When Al4 Ga3 In1 Sb8 (R3m) is calculated with r²SCAN, the hole mass (harmonic mean over directions) is 0.176 m_e.

When La2 Li1 Ni1 Sn4 (Amm2) (same cell size and shape as La2NiLiGe4) is calculated with MVS, the density of states within about 0.2 eV of the Fermi level is 0.307 states/eV per atom.

We ran r²SCAN on Al5 As3 N1 P1 (Imm2) and found that its hole mass (harmonic mean over directions) is 0.320 m_e.

We ran DFT-LDA on Au3 Pt4 (R3) and found that its density of states within about 0.2 eV of the Fermi level is 0.923 states/eV per atom.

When Mo1 Na3 O4 (I-42m) (same cell size and shape as Na3CrO4) is calculated with GGA-PBEsol, the density of states within about 0.2 eV of the Fermi level is 0.306 states/eV per atom, the spin polarisation near the Fermi level is 73.94 % and the largest spin moment on one atom is 0.618 μB.

We ran HSE on Sr3Sc2O5Te (P4/mmm) and found that its lattice constant a is 4.130 Å, its lattice constant c is 11.20 Å, its density is 4.873 g/cm³ and its mean distance to the nearest neighbour is 2.338 Å.

We ran HSE06+D3 on B1 Br1 H5 N1 (Cmc21) and found that its calculated band gap is 6.46 eV.

We ran HSE on Ag1 Sn1 Sr2 (P21/m) and found that its energy of formation is -0.49 eV per atom.

When Ge1 La4 Se2 Te1 (I4/mmm) (same cell size and shape as La4SnTeSe2) is calculated with OFR2, the density of states within about 0.2 eV of the Fermi level is 0.442 states/eV per atom.

We ran MS-B86bl on Co3 Mn1 Ni2 Pt2 (P-4m2) (remark: doubtful: it includes the strain energy of another functional's geometry) and found that its energy of formation is -0.19 eV per atom.

We ran HSE on Co1 Cu4 S7 Si2 (C2) (remark: not the ground state) and found that its energy of formation is -0.66 eV per atom.

When Co4 Pd1 Ru3 (P-6m2) is calculated with MACE-MPA-0 (machine-learned potential) (remark: not the ground state), the energy of formation is 0.19 eV per atom.

When Cu4 Ge2 S3 Se3 (Pmm2) (Pmm2 ordering, 50% unlike pairs) is calculated with OFR2 (remark: doubtful: it includes the strain energy of another functional's geometry), the energy relative to the Pmm2 order with 56% unlike pairs is 61.56 meV/atom.

We ran r2SCAN+D3(BJ) on C7H3ClN2O2 (P-1) (-0.8% uniaxial strain parallel to [010]) and found that its volume is 12.1 Å³ per atom. Measurements on unstrained C7H3ClN2O2 (P-1) find a volume of 12.91 Å³/atom (294 K, diffraction).

We ran r²SCAN on Ag2InGaS4 (P-3m1) and found that its calculated smallest direct gap is 1.427 eV.

We ran GGA-PBEsol on Ga2 In4 La1 Pt1 (P4/mmm) and found that its density of states within about 0.2 eV of the Fermi level is 0.291 states/eV per atom.

We ran GGA-PBEsol on Co1 Cu2 Sb8 (P-1) and found that its volume is 23.5 Å³ per atom.

When Fe2 Mn1 Ni5 (Pmmm) is calculated with GGA-PBEsol, the density is 8.814 g/cm³, the mean distance to the nearest neighbour is 2.463 Å, the lattice constant a is 3.493 Å, the lattice constant b is 3.500 Å, the lattice constant c is 7.091 Å and the mean distance from the Mn site to its 12 nearest neighbours is 2.502 Å.

When Ca1 Lu3 Se4 (Cmmm) is calculated with GGA-PBEsol, the volume is 22.1 Å³ per atom.

When Mn2Rh5Cu (I4/mmm) is calculated with PET-OMat-S (machine-learned potential) (remark: not the ground state), the elastic Debye temperature is 429.1 K.

When ZnSnO3 (I4/mcm) is calculated with r²SCAN, the mean electron mass is 0.19 electron masses.

When Mn1 Sn1 Te4 Tl2 (I-42m) (+2% biaxial (001) strain at constant perpendicular cell length) is calculated with HSE, the net moment is 0.00 μB per atom.

We ran r²SCAN on Fe2 Lu1 O5 Sr1 (P4/mmm) and found that its density is 6.971 g/cm³, its mean distance to the nearest neighbour is 2.086 Å, its lattice constant a is 3.859 Å, its lattice constant c is 7.267 Å and its mean distance from the Lu site to its 8 nearest neighbours is 2.375 Å.

When La1 Nb1 P2 (R-3m) is calculated with GGA-PBEsol, the lowest optical phonon at the zone centre (negative if imaginary) is 118.4 cm⁻¹.